Computed values

Q: What does DFT (PBEsol) give for the (111) surface of L12 FeNi3 in Pm-3m (6.0 Å film) (remark: doubtful)?
A: The spin polarisation near the Fermi level is -54.42 %.

Q: What does DFT (PBE) give for the (111) surface of L12 PtFe3 in Pm-3m (8.5 Å film)?
A: The spin polarisation near the Fermi level is -61.70 % and the largest atomic spin magnetic moment is 2.761 Bohr magnetons.

Task: estimate the DFT (PBEsol) result for cubic Co in Fm-3m.
Answer: spin polarisation near the Fermi level -60.81 %, largest atomic spin magnetic moment 1.604 Bohr magnetons, free-carrier plasma energy averaged over all directions 7.519 eV and (ρλ)_avg over directions 4.439 10⁻¹⁶ Ω m²
When Co (P63/mmc) is measured, the plasma energy is 3.97 eV (Drude fit by eye to infrared optical constants) and the product of resistivity and mean free path is 12.2 10⁻¹⁶ Ω m² (film, by Fuchs' model, Fuchs-Sondheimer fit of resistivity against thickness). When Co (cubic close-packed (fcc), nanocrystalline, Fm-3m) is measured, the ordered moment is 1.8 μB (film, 21.6 nm, for Co, 300 K, SQUID magnetometry).

Task: estimate the DFT (PBEsol) result for the (110) surface of orthorhombic NiFe3B2 in Fmm2 (3.6 Å film).
Answer: spin polarisation near the Fermi level -37.77 % and largest atomic spin magnetic moment 2.408 Bohr magnetons

Q: What does DFT (PBE) give for the (11-20) surface of trigonal FeMnTe2 in P-3m1 (6.2 Å film) (remark: doubtful)?
A: The spin polarisation near the Fermi level is -25.76 %.

Q: What does PBE+U give for the (100) surface of rutile VO2 in P42/mnm (6.9 Å film)?
A: The spin polarisation near the Fermi level is 100 % and the largest atomic spin magnetic moment is 1.621 Bohr magnetons.

Task: estimate the DFT (PBE) result for the (100) surface of orthorhombic SnFeMn2 in Ama2 (4.3 Å film).
Answer: spin polarisation near the Fermi level -50.30 % and largest atomic spin magnetic moment 3.432 Bohr magnetons

Task: estimate the PW91 result for the (11-20) surface of hexagonal CuCo in P-6m2 (8.6 Å film) (remark: doubtful).
Answer: spin polarisation near the Fermi level -68.40 %

Q: What does PBE+D3(BJ) give for a two-dimensional crystal of monoclinic SnVSe4 in C2/m (1 layer) (remark: doubtful)?
A: The spin polarisation near the Fermi level is 65.28 %.

Q: What does DFT (PBE) give for an arsenic atom occupying a silicon lattice site (As_Si) in D03 Fe3Si (1 in 8) (remark: doubtful: the average over energy may be far from the value at the Fermi level itself, and can even change the other way)?
A: The spin polarisation near the Fermi level is 26.08 %.

Q: What does PBE+D3(BJ) give for a two-dimensional crystal of trigonal VSe2 in P-3m1 (3 layers)?
A: The spin polarisation near the Fermi level is -5.12 %.

Task: estimate the DFT (PBEsol) result for the (100) surface of tetragonal RuCePO in P4/nmm (4.0 Å film).
Answer: spin polarisation near the Fermi level 32.54 % and largest atomic spin magnetic moment 0.318 Bohr magnetons

Task: estimate the PBE+D3(BJ) result for a titanium atom occupying a zirconium lattice site (Ti_Zr) in hexagonal ZrCl3 in P63/mcm (16.7% Ti).
Answer: spin polarisation near the Fermi level 36.73 %

Q: What does WC give for a (100) surface slab of CuNi (about 8 Å thick ({111} on the underlying cubic axes), with Pd for the outermost Cu)?
A: The spin polarisation near the Fermi level is -63.65 %.

Q: What does DFT-LDA give for the (110) surface of tetrataenite (FeNi) (10.7 Å film) (remark: doubtful)?
A: The spin polarisation near the Fermi level is -57.66 %.

Q: What does DFT (PBE) give for the (0001) surface of Mn3Sn in P63/mmc (6.5 Å film)?
A: The spin polarisation near the Fermi level is -41.86 % and the largest atomic spin magnetic moment is 3.361 Bohr magnetons.

Q: What does DFT-LDA give for orthorhombic Fe2Co in Cmmm?
A: The spin polarisation near the Fermi level is -16.29 % and the largest atomic spin magnetic moment is 2.588 Bohr magnetons.

Task: estimate the DFT (PBE) result for the (001) surface of Fe4Ni in I4/mmm (14.2 Å film).
Answer: spin polarisation near the Fermi level -64.02 % and largest atomic spin magnetic moment 2.861 Bohr magnetons

Q: What does DFT (PBEsol) give for half-Heusler MnNiSb (remark: doubtful: the average over energy may be far from the value at the Fermi level itself, and can even change the other way)?
A: The spin polarisation near the Fermi level is 93.46 %.

Task: estimate the r2SCAN meta-GGA result for a copper atom occupying a manganese lattice site (Cu_Mn) in cubic Fe2MnSi in Fm-3m (1 in 8).
Answer: spin polarisation near the Fermi level 60.61 %, cell spin magnetic moment 24.02 Bohr magnetons and largest atomic spin magnetic moment 2.940 Bohr magnetons

Task: estimate the DFT-LDA result for the (110) surface of Heusler Co2MnSi in Fm-3m (3.9 Å film) (remark: doubtful).
Answer: spin polarisation near the Fermi level 15.05 %

Q: What does optB88-vdW give for rhombohedral TiY3O6 in R3 (remark: doubtful: the average over energy may be far from the value at the Fermi level itself, and can even change the other way)?
A: The spin polarisation near the Fermi level is 93.14 %.

Q: What does r2SCAN meta-GGA give for C14 Laves phase Fe2Ti in P63/mmc (remark: doubtful)?
A: The spin polarisation near the Fermi level is -11.54 % and the largest atomic spin magnetic moment is 2.561 Bohr magnetons.
When it is measured, the ordered moment is 1.4 μB (for Fe, the largest, on the 6h site, at 4 K).

Task: estimate the DFT-LDA result for the (100) surface of orthorhombic VTiO4 in Cmmm (12.8 Å film) (remark: doubtful).
Answer: spin polarisation near the Fermi level 58.69 %